Computed values

Formula, Space group, System, Theory, Remark, Result, observed
monoclinic CsRbCr2Br6, Cc, -, r2SCAN+rVV10, -, magnetic moment per atom 0.00 μB/atom, -
Li3MnIrO5, C2/m, -, r2SCAN meta-GGA, -, largest site-resolved magnetic moment 2.58 μB; volume magnetization μ_0M 0.00 T; energetic preference for ferromagnetism over the lowest-lying alternative ordering -2 meV per magnetic atom, -
orthorhombic CsAuGa, Cmce, -, r2SCAN meta-GGA, -, ΔE_f -0.13 eV/atom, -
Mn2CoGa, F-43m, transition: Curie, "PBE linear response, Monte Carlo", -, T_C from linear-response J_ij 783 K, "Curie temperature = 715 K (by magnetometry, on a single crystal)"
Cu2Cr2O7Cl2, C2, -, r2SCAN meta-GGA, -, largest site-resolved magnetic moment 0.57 μB; volume magnetization μ_0M 0.00 T; energetic preference for ferromagnetism over the lowest-lying alternative ordering -20 meV per magnetic atom, -
orthorhombic TiSnS3, Pnma, -, r2SCAN+rVV10, -, mean atomic volume 22.6 A^3/atom, -
monoclinic V5Mo3CrSn, Cm, -, DFT (PBE), -, incompressibility 202 GPa, -
orthorhombic BaLu2Se4, Cmcm, -, r2SCAN meta-GGA, -, magnetic moment per atom 0.00 μB/atom, -
tetragonal CaB4, P4/mbm, -, DFT (PBE), -, magnetic moment per atom 0.00 μB/atom, -
cubic K2CdNiF6, Fm-3m, -, r2SCAN meta-GGA, -, magnetic moment per atom 0.00 μB/atom, -
L21 ScCu2In, -, -, r2SCAN meta-GGA, -, incompressibility 109 GPa, -
monoclinic BaBiTeS2, P21/c, -, r2SCAN+rVV10, -, calculated band gap 0.00 eV, -
clinopyroxene-type LiVO3, -, -, G0W0 from r2SCAN, -, minimum direct band gap E_g (G0W0 on r2SCAN) 5.58 eV; smallest vertical gap minus band gap by single-shot GW on r2SCAN orbitals 0.11 eV, "band gap = 3.1 eV (powder, 295 K, diffuse reflectance)"
orthorhombic NaVN2, Cmce, -, r2SCAN meta-GGA, -, mass density 2.91 g/cc; cohesive energy 4.65 eV/atom, -
AlSbO3, R-3, -, DFT (PBE), -, mean atomic volume 16.6 A^3/atom, -
Li8UP, Cmcm, -, r2SCAN meta-GGA, -, mean atomic volume 21.4 A^3/atom, -
cubic LiAl3P2S2, F-43m, -, HSE06 hybrid DFT, -, calculated smallest direct gap 2.39 eV, -
K2CoI3F, Cm, -, r2SCAN+U, the magnetic order is undecided, magnetic moment per atom 0.43 μB/atom, -
monoclinic K2IrBr2F4, C2/m, -, r2SCAN meta-GGA, the magnetic order is undecided, magnetic moment per atom 0.11 μB/atom, -
monoclinic KNaAl2S4, P21, -, r2SCAN+rVV10, -, mass density 2.21 g/cc; cohesive energy 4.17 eV/atom, -
corundum-type Ga2O3, -, -, DFT (PBE), -, mass density 6.19 g/cc; energy relative to competing phases 30 meV atom⁻¹; cohesive energy 4.72 eV/atom, "density = 6.44 g/cm³ (corundum, calculated from unit cell); Ga2O3 (β, monoclinic, C2/m): cohesive energy = 4.9031 eV per atom (0 K)"
Tl2CrBr4, Cmce, -, r2SCAN+rVV10, -, calculated smallest direct gap 0.47 eV, -
cubic Li2Ba, Fd-3m, -, r2SCAN meta-GGA, -, mass density 2.35 g/cc; cohesive energy 1.72 eV/atom; Fermi-level density of states 0.43 per eV per atom, -
tetragonal K2NiPdF6, P4/mbm, -, r2SCAN+U, -, mean atomic volume 14.0 A^3/atom, -